Q: What does r2SCAN give for Nb3Rh2Ir (space group P4/mmm)?
A: The volume is 15.7 Å³/atom.

Task: estimate the r²SCAN+rVV10 result for OsCs₄H₆ (space group Im3̄m).
Answer: volume 28.0 Å³/atom

Task: estimate the r²SCAN+rVV10 result for BePH3 (space group C2).
Answer: volume 12.9 Å³/atom

Q: What does r2SCAN give for AlRu₅Ti₄ (space group P4/mmm)?
A: The volume is 14.2 Å³/atom.

Task: estimate the r2SCAN result for Yb₂CdO₆S (space group P1̄).
Answer: volume 14.6 Å³/atom

Task: estimate the r2SCAN result for Eu₃B₂S₆ (space group C2/c).
Answer: volume 22.2 Å³/atom

Q: What does r2SCAN give for Sn₃AuSr (space group I4mm)?
A: The volume is 27.8 Å³/atom.

Experiment gives YAlSi (Cmcm) a volume of 19.57 Å³/atom (diffraction).
Task: estimate the r2SCAN result for YAlSi (space group P-6m2).
Answer: volume 20.1 Å³/atom

Q: What does r²SCAN+U give for K3Cu2PdF9 (space group P4/mmm)?
A: The volume is 13.9 Å³/atom.

Task: estimate the r²SCAN+rVV10 result for Ag₂NaK₃As₂ (space group Pm).
Answer: volume 27.5 Å³/atom

Measurements on (C4H4N2)(C2I2F4) (P-1) find a volume of 15.10 Å³/atom (180 K, diffraction).
Q: What does r²SCAN+rVV10 give for (C₄H₄N₂)(C₂I₂F₄) (space group P1̄)?
A: The volume is 14.1 Å³/atom.

When NbSe2 (P-6m2) is measured, the volume is 22.24 Å³/atom (diffraction).
Q: What does r²SCAN+rVV10 give for NbSe2 (space group P63mc)?
A: The volume is 22.4 Å³/atom.

Q: What does r²SCAN+rVV10 give for Li₄I₃Br (space group Pmn2₁)?
A: The volume is 30.1 Å³/atom.

Task: estimate the r2SCAN result for Zn₂Y₅Se₂ (space group Cmce).
Answer: volume 24.3 Å³/atom

Q: What does r2SCAN give for RhY₂Ge₂ (space group P4/mbm)?
A: The volume is 20.0 Å³/atom.

Task: estimate the r2SCAN result for Mn₄Ti₅Hf (space group P4/mmm).
Answer: volume 14.9 Å³/atom

Task: estimate the r²SCAN+rVV10 result for ReRbO₂F₄ (space group P4̄2₁m).
Answer: volume 19.2 Å³/atom

Experimentally, Na4Ni7P6O24 (Cm) has a volume of 11.13 Å³/atom (diffraction).
Q: What does r²SCAN+U give for Na₄Ni₇P₆O₂₄ (space group Cm)?
A: The volume is 11.3 Å³/atom.

Task: estimate the r2SCAN result for ZrTaV4 (space group F-43m).
Answer: volume 15.7 Å³/atom

Task: estimate the r2SCAN result for MgAcLiSe₃ (space group P2₁/m).
Answer: volume 24.5 Å³/atom

Task: estimate the r2SCAN result for FeCo₂Se₄ (space group Cm).
Answer: volume 17.4 Å³/atom

In experiments on Ag3Co(NH3)2(CN)6 (C2/c), the volume is 14.94 Å³/atom (diffraction).
Task: estimate the r²SCAN+rVV10 result for Ag3Co(NH3)2(CN)6 (space group C2/c).
Answer: volume 13.8 Å³/atom

Q: What does r2SCAN give for AuCuCa (space group P6̄m2)?
A: The volume is 21.0 Å³/atom.

Task: estimate the r²SCAN+rVV10 result for IrClF₄ (space group P2₁).
Answer: volume 16.6 Å³/atom